AlGaN2 (R-3m, No. 166), external pressure of 3 GPa / HSE06 / theoretical smallest direct gap 4.394 eV
S8Sn3Zr (R-3m, No. 166) / r²SCAN / theoretical smallest direct gap 1.085 eV
LiAlSe2 (lithium aluminum diselenide) (P-3m1, No. 164) / HSE06 / theoretical smallest direct gap 3.400 eV / mh* (harmonic average over directions) 0.456 m₀ [measured: LiAlSe2 (Pna21): band gap = 3.6 eV (powder, optical band gap)]
LaLuNb2O8 (Cm, No. 8), -1% biaxial strain parallel to (001) / HSE06 / theoretical smallest direct gap 4.585 eV
CdCu2GeSSe3 (Cm, No. 8), external pressure of 3 GPa / HSE06 / theoretical smallest direct gap 1.202 eV
Br6Na2PbSr (R3, No. 146) / HSE06 / theoretical smallest direct gap 4.859 eV
Cu4Te4Ti (I-42m, No. 121) / HISS+SOC / theoretical smallest direct gap 1.880 eV
chalcopyrite silver selenogallate / B3LYP / theoretical smallest direct gap 1.471 eV [measured: band gap = 1.7 eV (optical absorption edge)]
wurtzite MgTe (P63mc), -3% uniaxial strain along [11-20], other dimensions held / HLE16 / theoretical smallest direct gap 3.453 eV [measured: unstrained MgTe (β, wurtzite, P63mc): band gap = 3.49 eV (direct)]
AlBP2 (P3m1), at 2.5 GPa / LC-ωPBE / theoretical smallest direct gap 7.266 eV
B3 beryllium monosulfide, -1.5% biaxial strain parallel to (111) / DD-RSH-CAM / theoretical smallest direct gap 7.092 eV
AsGaHgS (R3m, No. 160) / HSE06 / theoretical smallest direct gap 0.836 eV / mh* (harmonic average over directions) 0.147 m₀
AlGaN3Sc (Imm2, No. 44), external pressure of 5 GPa / GW (G0W0@r2SCAN) / theoretical smallest direct gap 3.585 eV
Be4OSe3 (P-43m, No. 215) / HSE06 / theoretical smallest direct gap 2.595 eV
Cu2GeO3 (Imm2, No. 44) / HSE06 (remark: doubtful) / theoretical smallest direct gap 1.432 eV
N3PZn2 (Cmc21, No. 36) / MN12-SX / theoretical smallest direct gap 4.801 eV
cadmium silicon diphosphide chalcopyrite, external pressure of 1 GPa / mBJ / theoretical smallest direct gap 2.056 eV [measured: CdSiP2 (I-42d) at ambient pressure: smallest direct gap = 2.71 eV (300 K, reflectance spectra)]
Al5C3N (P63mc, No. 186), +1.5% biaxial strain parallel to (10-10) / HSE12s / theoretical smallest direct gap 2.461 eV
MgMoO4 (magnesium molybdate) (P21/c, No. 14) / HSE06 / theoretical smallest direct gap 6.120 eV [measured: MgMoO4 (C2/m): optical gap = 4.97 eV (the energy at which the edge's Urbach tails converge, from 100 to 500 K, by optical absorption, on a single crystal)]
NaLiSe (R-3m) / SCAN / theoretical smallest direct gap 3.232 eV
chalcopyrite lithium indium disulfide / PBEsol / theoretical smallest direct gap 2.166 eV [measured: LiInS2 (orthorhombic wurtzite-type (beta-NaFeO2 type), Pna21): band gap = 3.57 eV (single crystal, 300 K, optical absorption edge)]
Li6NO5I (F-43m) / HSE06 / theoretical smallest direct gap 5.915 eV
MgPbS2 (P63mc, No. 186) / HSE06 / theoretical smallest direct gap 2.993 eV
AlGa3N2P2 (Amm2, No. 38) / HSE06 / theoretical smallest direct gap 0.427 eV
ClILi2 (I-42d, No. 122) / GW (G0W0@r2SCAN) / theoretical smallest direct gap 6.986 eV
MoO12Y6 (R-3, No. 148) / HSEsol / theoretical smallest direct gap 3.686 eV
Al3Ga2InP6 (P-4m2, No. 115), external pressure of 1 GPa / HSE06 / theoretical smallest direct gap 2.316 eV
Cd3Hg2S5 (R3m, No. 160), -2% uniaxial deformation along [0001] / HSE06 / theoretical smallest direct gap 1.141 eV / strain energy 2.262 meV/atom / uniaxial normal stress (compression negative) -1.390 GPa
B2GeO6Pb (R-3, No. 148) / vdW-DF2 / theoretical smallest direct gap 3.398 eV
FIRb (I4/mmm, No. 139) / rMGGAC / theoretical smallest direct gap 2.567 eV
Mg2Pb3S3Se2 (R-3m, No. 166) / M08-HX / theoretical smallest direct gap 3.622 eV
Ca2F2S (P-3m1, No. 164) / HSEsol / theoretical smallest direct gap 4.690 eV